Compound, Symmetry, Case, Theory, Remark, Result, expt.
ordered Zr0.5Ti0.5S3, -, freestanding sheet, LAK, doubtful, ionization potential 6.2 eV, -
MgO, Fm-3m, +0.8% biaxial strain in the (001) plane, LDA, -, calculated E_g^dir 4.717 eV, unstrained MgO (Fm-3m): band gap 7.7 eV (approximate)
Na2TlBC2, "P-6m2, hexagonal", -, GGA-PBEsol, -, formation enthalpy 1.2 eV per atom, -
nevskite (bismuth monoselenide), "P-3m1, trigonal", "biaxial ε_∥ = +1%, (0001) plane", r2SCAN+D3(BJ), -, strain along the (0001) plane normal -1.286 %, -
bcc molybdenum, -, -, LDA, -, mean atomic volume 15 Å^3/atom, volume 15.58 Å³/atom (diffraction)
Zr3GeO8, "Pmm2, orthorhombic", -, rigid-ion Morse (force field), doubtful: it relaxed to a cell whose proportions differ from the given one's by over 8%, min. optical phonon freq. at Γ (imag. as negative) 101.2 cm^-1, -
yttrium nickelate, "R3c, rhombohedral", lattice fixed to that of BiNiO3, GGA-PBEsol, -, total magnetic moment per atom 0.1 μ_B/atom, -
V2RuFe intermetallic, "P4/mmm, tetragonal", -, RPBE, -, total magnetic moment per atom 0.3 μ_B/atom, -